lithium niobite (LiNbO2), +2% biaxial strain in the (10-10) plane; DFT (PBEsol); average volume per atom: 9.7 A^3/atom; vs expt.: unstrained LiNbO2 (P63/mmc): volume 9.66 Å³/atom (diffraction)
B4AsSb3 in R3m; hybrid DFT (HSE06); average volume per atom: 16.8 A^3/atom
LiAlSnS4 in I-4; HISS; average volume per atom: 23.1 A^3/atom
Pb3CdSnTe5 in R3m; rev-vdW-DF2; average volume per atom: 33.9 A^3/atom
Sr2PdPtSb2 in Pc; DFT (PBEsol); average volume per atom: 26.2 A^3/atom
Cd2HgSeTe2 in Cm; MACE-MPA-0 (machine-learned potential); average volume per atom: 34.5 A^3/atom
cubic antiperovskite Sr3GeO; r2SCAN+D3(BJ); average volume per atom: 25.4 A^3/atom; vs expt.: Sr3GeO (Pnma): volume 25.73 Å³/atom (diffraction)
VW2S4 in C2/m; DFT (PBEsol); average volume per atom: 15.1 A^3/atom
M-type lutetium tantalate; DFT (r2SCAN); average volume per atom: 11.8 A^3/atom; vs expt.: LuTaO4 (P2/c): volume 11.92 Å³/atom (diffraction)
Sr2Mg2SiGe in Pmc21; DFT (PBEsol); average volume per atom: 24.9 A^3/atom
IrRu in Pmmn; hybrid DFT (HSE06); average volume per atom: 13.6 A^3/atom
PbCd2STe2 in P3m1; hybrid DFT (HSE06); average volume per atom: 34.7 A^3/atom
RbCsNa2SeS in Imm2; vdW-DF2; average volume per atom: 32.3 A^3/atom
FrLiCuPo2 in I-4m2; DFT (r2SCAN); average volume per atom: 32.9 A^3/atom
TaAs (tantalum arsenide) in I41md, +0.5% uniaxial strain along [001]; SevenNet-0+D3(BJ) (machine-learned potential); average volume per atom: 17.1 A^3/atom
SrVO2 in R-3m; hybrid DFT (HSE06) (remark: not the ground state); average volume per atom: 13.0 A^3/atom
TlAlPAs in Cc; MACE-MPA-0 (machine-learned potential); average volume per atom: 25.4 A^3/atom
ordered Cd0.2Zn0.8Te in Imm2; SG4; average volume per atom: 29.0 A^3/atom
Sc2NiPd in P4/mmm; hybrid DFT (HSE06); average volume per atom: 16.9 A^3/atom
NaHgSe in C2/m; r2SCAN+rVV10; average volume per atom: 27.0 A^3/atom
SrPd2P2 in P4/mmm; DFT (PBEsol); average volume per atom: 17.4 A^3/atom; vs expt.: SrPd2P2 (I4/mmm): volume 17.48 Å³/atom (diffraction)
Ge6Se5Te in C2/m; DFT (r2SCAN); average volume per atom: 23.0 A^3/atom
zinc-blende cadmium selenide, -1.5% biaxial strain in the (111) plane; DFT (PBEsol); average volume per atom: 27.7 A^3/atom; vs expt.: unstrained CdSe (P63mc): volume 28.05 Å³/atom (diffraction)
Ti6NbAlC4 in P-6m2; SOGGA; average volume per atom: 12.5 A^3/atom